Computed values

CaSF (C2/m)
functional: r2SCAN meta-GGA
atomic volume: 18.7 Å3/atom

orthorhombic CaVS3 (Cmc21, No. 36)
functional: SevenNet-0 (machine-learned potential)
remark: without LO-TO splitting
maximum zone-center phonon frequency (no LO-TO splitting): 397 cm-1

In2Al2NAs3 (P3m1), on the lattice of In2Ga2NAs3
functional: r2SCAN meta-GGA
near-Fermi-level density of states (DOS, window half-width ≈ 0.2 eV): 0.076 states/eV per atom

tetragonal PdCu4 (P42/m, No. 84), (001)-plane biaxial strain: +1.2%
functional: v2-sregTM
near-Fermi-level density of states (DOS, window half-width ≈ 0.4 eV): 0.314 states/eV per atom

tetragonal HfTaGe (I4/mmm, No. 139)
functional: PET-OMat-S (machine-learned potential)
formation energy per atom: -0.57 eV per atom

tetragonal Rb2CaMgSb2 (P-4m2, No. 115)
functional: r2SCAN meta-GGA
atomic volume: 37.5 Å3/atom

tetragonal LiCd2GaTe4 (I-42m, No. 121)
functional: PBEsol+D3(BJ)
computed minimum direct energy gap: 1.416 eV

tetragonal Y4AlS3 (I4/mmm, No. 139)
functional: HSE06 hybrid DFT
atomic volume: 22.5 Å3/atom

WCo5 (Cmmm), +2.4% biaxial strain in the (001) plane, other dimensions held
functional: DFT (PBEsol)
total magnetic moment per atom: 0.75 μB per atom

MgZnSn2P4O16 (C2/m)
functional: r2SCAN meta-GGA
computed minimum direct energy gap: 3.781 eV

tetragonal U3Si (I4/mmm, No. 139), initial space group C2/m
functional: PET-OMat-S (machine-learned potential)
formation energy per atom: -0.26 eV per atom
observed: U3Si (I4/mcm): formation enthalpy = -22 kcal/mol (298 K)

Sc6GeTe3Se2 (C2/m), on the lattice of Y6GeTe3Se2
functional: r2SCAN meta-GGA
bulk elastic modulus: 33 GPa

tetragonal HfTa2N (P4/nmm, No. 129)
functional: r2SCAN meta-GGA
remark: without LO-TO splitting
maximum zone-center phonon frequency (no LO-TO splitting): 554 cm-1

tetragonal Sr2TeSe2 (I4/mmm, No. 139), P = 2 GPa
functional: M08-HX
computed minimum direct energy gap: 4.509 eV

famatinite Cu3SbS4, -0.5% [001] uniaxial strain
functional: r2SCAN meta-GGA
atomic volume: 19.3 Å3/atom
observed: unstrained Cu3SbS4 (I-42m): volume = 19.55 Å³/atom (diffraction)

Rh5Pd (P-3m1)
functional: DFT (PBEsol)
mass density: 12.57 g/cm³
average distance from each atom to its closest neighbor: 2.660 Å
length of lattice vector a: 2.683 Å
c-axis lattice parameter: 13.15 Å
mean bond length between the Rh site and its 12 nearest neighbours: 2.679 Å